Computed values

TaVCr2W2Mo2 in P-4m2 | DFT-r2SCAN | density of electronic states g(E) within roughly 0.4 eV on either side of the Fermi level 0.521 states/eV per atom | E_mix (ref. TaVW4Mo2 and TaVCr4Mo2, both P-4m2) 40.27 meV per atom
Pd3Au3Ga2 in P-62m, #189, (10-10) face, 6.1 Å thick | DFT-HSE06 | density of electronic states g(E) within roughly 0.2 eV on either side of the Fermi level 0.266 states/eV per atom
Cs2MnBr6 in Fm-3m, #225, (110) face, 11.2 Å thick | r²SCAN+rVV10 | magnetic moment per atom 0.33 μB per atom
RaCrS2 in P4/nmm, #129 | N12 | density of electronic states g(E) within roughly 0.4 eV on either side of the Fermi level 0.325 states/eV per atom | spin polarisation near the Fermi level 24.54 % | largest local spin magnetic moment μ_spin 3.313 μB
NdAlSiGe in P3m1, #156 | MACE-MPA-0 (machine-learned potential) | vt (polycrystal) 2.365 km/s | Debye temperature (elastic) 283.6 K
SrTa3O6 in R3m, #160, neutral Vac_Ta, relative to the pure elements, supercell of 50 atoms | r²SCAN+SOC | E_form -0.62 eV
Ca2TaPt3Ge4 in C222, #21 | r²SCAN+SOC | density of electronic states g(E) within roughly 0.4 eV on either side of the Fermi level 0.382 states/eV per atom
Ni5GeS2 in I4/mmm, #139, neutral Ge_S, 32-atom simulation cell | r²SCAN+rVV10 | average nearest-neighbor outward relaxation at the defect site 0.010 Å | maximum host-atom displacement 0.027 Å
RuAuZn2 in P4/mmm, #123, neutral Zn_Au, 32-atom simulation cell | r²SCAN+SOC | density of electronic states g(E) within roughly 0.4 eV on either side of the Fermi level 0.369 states/eV per atom
TiNbWRu in Pmmm, #47, neutral Nb_Ru, relative to the pure elements, supercell of 32 atoms | DFT (LDA) (remark: doubtful: it includes the strain energy of another functional's geometry) | E_form 0.97 eV
Bi2Se3 in R-3c, #167, Ti_Bi, on 1 of 12 sublattice sites | DFT-HSE06 | theoretical energy gap between occupied and unoccupied states 1.148 eV | cell spin magnetic moment 1 μB | largest local spin magnetic moment μ_spin 0.892 μB
Ba2Mg3Si4 in P-1, #2, Sr_Ba (14-fold site), on 1 of 8 sublattice sites | PET-MAD-S 1.6 (machine-learned potential) | substitutional energy 0.14 eV
SC16 GaAs in Pa-3, Be substituting for Ga, 1 in 32 | r²SCAN+SOC (remark: doubtful: it includes the strain energy of another functional's geometry) | substitutional energy 0.54 eV
Ba8Sr6Ir in R-3, #148 | DFT-PBEsol | volume per atom 53.4 Å³ per atom
InGa6P7 in Imm2, #44 | DFT-HSE06 | theoretical largest Eg near the Fermi energy 2.163 eV | theoretical energy gap between occupied and unoccupied states 2.163 eV
CdSn2S3 in Imm2, #44, neutral Cd_i, relative to the pure elements, supercell of 30 atoms | DFT (LDA) (remark: doubtful: it includes the strain energy of another functional's geometry) | E_form 0.86 eV
InAl4AsSb4 in R3m, #160, (11-20) face, 8.7 Å thick | HISS (remark: doubtful: it includes the strain energy of another functional's geometry) | surface energy per unit area 0.60 J/m^2
Ti4Fe2As3, (010) film, about 11 Å thick ({10-10} on the underlying hexagonal axes), with Nb for the outermost Ti | DFT-PBEsol | density of electronic states g(E) within roughly 0.2 eV on either side of the Fermi level 0.816 states/eV per atom | spin polarisation near the Fermi level -34.56 % | largest local spin magnetic moment μ_spin 2.328 μB
SrIr2Si2 in I4/mmm, #139, neutral Si_Ir, 45-atom simulation cell | r²SCAN-L | density of electronic states g(E) within roughly 0.4 eV on either side of the Fermi level 0.329 states/eV per atom
TaW2B4 in Immm, #71, (100) face, 7.7 Å thick | rev-vdW-DF2 | density of electronic states g(E) within roughly 0.2 eV on either side of the Fermi level 0.531 states/eV per atom
FePd4 in I4/m, #87, (110) face, 8.6 Å thick | DFT-r2SCAN (remark: doubtful: it includes the strain energy of another functional's geometry) | surface energy per unit area 1.83 J/m^2
KTlCl2 in R3m, #160 | DFT-HSE06 | theoretical VBM–CBM gap 4.87 eV
CaBi2O4 in Fdd2, #43 | MACE-MPA-0 (machine-learned potential) (remark: without LO-TO splitting) | highest Γ-point phonon frequency 559 1/cm
CsTiTe2 in C2/c, #15, neutral Te_Ti, 32-atom simulation cell | DFT-HSE06 | theoretical largest Eg near the Fermi energy 1.515 eV | theoretical energy gap between occupied and unoccupied states 1.515 eV | cell spin magnetic moment 4 μB | largest local spin magnetic moment μ_spin 0.941 μB
gamma-InSe in R3m | DFT (LDA) | theoretical largest Eg near the Fermi energy 0.239 eV | theoretical energy gap between occupied and unoccupied states 0.239 eV [experiment: band gap = 1.35 eV (at an unstated temperature, from exciton peaks in transmission)]
Ru2Al3 in I4/mmm, #139, Co_Al (next to 6 Al and 8 Ru), on 1 of 15 sublattice sites | PBEsol+DMFT | largest screened d-shell local moment in the paramagnetic phase 1.514 μB | instantaneous d-shell moment (maximum over sites) 1.870 μB
Hf2Au3Cu, (110)-oriented film, ~7 Å thick, outermost Au replaced by Pd | DFT-HSE06 | theoretical VBM–CBM gap 0.00 eV
Ag6GeSO8 in I41/amd, #141, Cd_Ag (4-fold site), on 1 of 12 sublattice sites | DFT-PBEsol | substitutional energy -1.23 eV
Sc2AsSe in R-3m, #166 | r²SCAN+SOC (remark: doubtful: it includes the strain energy of another functional's geometry) | ΔHf -1.78 eV per atom
Sr2PdAg in P21/m, #11, (010) face, 6.9 Å thick | r²SCAN+SOC (remark: doubtful: it includes the strain energy of another functional's geometry) | surface energy per unit area 0.69 J/m^2
Ti3TaNb3C7 in R3m, #160, N_C (site 5 of 7), dopant: N, 4.76% | DFT-r2SCAN | cell length a 3.123 Å | c 53.47 Å | average distance from the dopant site to its 6 nearest neighbors 2.231 Å | ΔV/V (per-atom volumes) -0.219 %
Cu2SiSe3 in Imm2, #44 | DFT-HSE06 (remark: doubtful) | theoretical VBM–CBM gap 0.52 eV